Calculated properties

## Al2AsSb (P-4m2), at 1 GPa
RPBE results
mean electron mass: 0.16 m_e

## zinc-blende ZnS (#216), +1.2% isotropic strain within the (001) plane
LDA results
remark: without LO-TO splitting
top optical phonon: 292 cm-1
experiment: unstrained ZnS (F-43m): highest zone-centre phonon = 278 cm⁻¹ (at 16 K, by Raman scattering)

## white tin (Sn), +2.4% isotropic strain within the (001) plane
WC results
remark: doubtful
energy relative to the unstrained cell: 8.279 meV/atom

## ScInN2 (#123), -3% isotropic strain within the (001) plane
HSE06 results
computed band gap: 1.6 eV

## Al2PAs (R3m)
HSE06 results
computed band gap: 2.1 eV

## TaRuGe (#129)
PBE results
volume: 16 Å³/atom

## RhTe (P63/mmc)
r2SCAN results
volume: 20 Å³/atom
experiment: volume = 19.51 Å³/atom (diffraction)

## 4H-Ag (#194)
r2SCAN results
volume: 17 Å³/atom
experiment: volume = 18.04 Å³/atom (diffraction)